Benchmark for C18H14N4O2 (P-1)

Volume: measured: 9.73 Å³/atom (298 K, diffraction) | calculated: r²SCAN+rVV10 8.99 Å³/atom